zircon-type scandium(III) phosphate [#141] by HSE => calculated band gap 6.75 eV [expt.: optical gap 7.5 eV (powder, exciton peak in VUV luminescence excitation spectrum)]
tetragonal BaLi<sub>2</sub>SnTe<sub>4</sub> [#121] by r2SCAN+rVV10 => shear modulus 14 GPa, Young's modulus 36 GPa
CaFe2O4-type BaLa<sub>2</sub>O<sub>4</sub> by r²SCAN => lattice thermal conductivity along a at 300 K by the Boltzmann equation in r2SCAN 1.50 W/(m K), lattice thermal conductivity along b at 300 K by the Boltzmann equation in r2SCAN 2.73 W/(m K), lattice thermal conductivity along c at 300 K by the Boltzmann equation in r2SCAN 1.34 W/(m K), free path beyond which half of the heat is carried at 300 K by the Boltzmann equation in r2SCAN 12.5 nm, mean lattice thermal conductivity with one isotope of each element at 300 K by the Boltzmann equation in r2SCAN 1.86 W/(m K), share of the heat-carrying phonons' scattering that is by four-phonon collisions at 300 K by the Boltzmann equation in r2SCAN 17.5 %
Rb2Tl4O7 [P-31m] by r2SCAN+rVV10 => formation energy -1.03 eV/atom
hexagonal B<sub>4</sub>TiV [#191] by anisotropic Eliashberg theory in r2SCAN => superconducting temperature by anisotropic Eliashberg theory in r2SCAN, with any correction for spin-orbit coupling 0.0 K
hexagonal GaO<sub>3</sub>Y [#185] by HISS => calculated band gap by HISS 5.63 eV, calculated excess of the least direct gap over the band gap by HISS 0.08 eV
orthorhombic Pt<sub>2</sub>Ti<sub>3</sub>Zn [#51], (100) surface by r²SCAN => work function 4.47 eV
Nd3Cu3Sb4 [I-43d] by r2SCAN+rVV10 => formation energy -0.90 eV/atom